hexagonal I1 Rb1 (P63/mmc, No. 194) was studied in rev-vdW-DF2, where its cell volume per atom equals 61.5 Å³/atom. When I1 Rb1 (Fm-3m) is measured, the volume is 49.21 Å³/atom (diffraction).